First-principles data

InAl₇N₂P₆ in Pmm2 (-2.4% [010] uniaxial strain) was studied in r²SCAN-L, where its volume equals 17.8 Å³ per atom.

Zn₃V₂O₈ in C2/m was studied in HSE06+BSE, where its binding energy of the lowest direct exciton equals 1.182 eV, its energy of the lowest bright exciton equals 3.401 eV and its refractive index at 589 nm with excitons equals 2.118.

Within PET-OMat-S (machine-learned potential), Mn3FePt4 in P2/m (remark: without LO-TO splitting) is found to have a highest zone-center phonon frequency of 236 cm⁻¹.

C₉H₈BrNO in P-1 (P = 8 GPa) was studied in HSE06+D3(BJ), where its calculated band gap equals 3.75 eV.

Within GGA-PBEsol, Li₂HgSiSe₃Te in Cc is found to have a formation energy of -0.63 eV per atom.

Cr2PdTe6 in P-31m (+0.5% uniaxial strain along [11-20]) was studied in r²SCAN+rVV10, where its volume equals 26.0 Å³ per atom.

Within rev-vdW-DF2, CO₂ in Pnma (P = 3 GPa) (remark: doubtful: the differences between the cells may be largely numerical noise or rounding; without LO-TO splitting) is found to have a highest zone-center phonon frequency of 2342 cm⁻¹. Experiment gives CO2 (alpha-CO2 (cubic), Pa-3) a highest zone-centre phonon of 2344 cm⁻¹ (film, 65 K, infrared transmission spectroscopy).

MgPb₄S₃Se₂ in R3m was studied in DFT-LDA, where its mean electron effective mass equals 0.85 electron masses.